Calculated properties

formula & symmetry & functional & remark & result & measured \\
\hline
spinel iron orthogermanate & - & rVV10 & - & unit-cell parameter a 8.493 Å & a = 8.409 Å (spinel, natural brunogeierite) \\
perovskite KCoF3 & Pm-3m & LDA & - & spin contribution to the Co magnetic moment 2.37 μB & ordered moment 3.3 μB (perovskite, for Co) \\
Ba$_{4}$B$_{11}$O$_{20}$F & Cmc2$_{1}$, no. 36 & BLYP & - & unit-cell parameter a 19.244 Å; lattice parameter b 11.014 Å; c 8.844 Å & a = 18.811, b = 10.715, c = 8.603 Å (296 K, diffraction, on the paper's own axes) \\
Ba$_{6}$Al$_{4}$B$_{14}$O$_{33}$ & P$\bar{1}$, no. 2 & LDA & - & average volume per atom 12.0 Å³/atom & volume 12.44 Å³/atom (290 K, diffraction) \\
L12 scandium trialuminide & - & r²SCANh & - & shear modulus (isotropic average) 82.4 GPa; Young's modulus (isotropic average) 192 GPa; isotropic Poisson's ratio 0.166; elastic stiffness coefficient c$_{11}$ 204 GPa; elastic stiffness coefficient c$_{12}$ 41.9 GPa; elastic stiffness coefficient c$_{13}$ 41.9 GPa & shear modulus 68 GPa, Young's modulus 166 GPa (L1_2, 298 K), Poisson's ratio 0.201 \\
brucite Mg(OH)2 & P-3m1 & revPBE & the highest of several in any direction & wavenumber of the LO mode at the zone centre 3795 cm-1 & - \\
stephanite (Ag$_{5}$SbS$_{4}$) & - & HSE06 & - & theoretical E$_{g}$ 1.56 eV & band gap 1.6 eV (stephanite) \\
MnWO4 & P2/c & MS2 & in its own antiferromagnetic order & total magnetic moment per atom 0.00 Bohr magnetons per atom & - \\
Ti$_{4}$O$_{7}$ (tetratitanium heptoxide) & P$\bar{1}$, no. 2 & LDA & - & total magnetic moment per atom 0.00 Bohr magnetons per atom & - \\
Co$_{2}$SiO$_{4}$ (cobalt orthosilicate) & Pnma, no. 62 & r²SCAN+rVV10 & - & elastic stiffness coefficient c$_{33}$ 312 GPa; elastic stiffness coefficient c$_{44}$ 67.8 GPa; elastic stiffness coefficient c$_{66}$ 52.4 GPa & - \\
BaMgF$_{4}$ (barium magnesium fluoride) & Cmc2$_{1}$, no. 36 & HSE06 & - & theoretical E$_{g}$ (direct) 9.23 eV & optical gap 9.5 eV (absorption onset from transmission and excitation spectra) \\
orthorhombic perovskite thulium orthoferrite & - & HSEsol & 4f levels left out & theoretical E$_{g}$ (direct) 3.54 eV & - \\
post-perovskite PtCaO$_{3}$ & - & B3LYP & - & incompressibility 157 GPa & - \\
Sr(NO3)2 & Pa-3 & rVV10 & - & unit-cell parameter a 7.780 Å & a = 7.822 Å (173 K, diffraction) \\
Re$_{2}$O$_{7}$ (rhenium heptoxide) & P2$_{1}$2$_{1}$2$_{1}$, no. 19 & optB88-vdW & - & average volume per atom 14.5 Å³/atom & volume 14.38 Å³/atom (diffraction) \\
TaNi3 & P21/m & BEEF-vdW & - & formation energy -0.34 eV/atom & - \\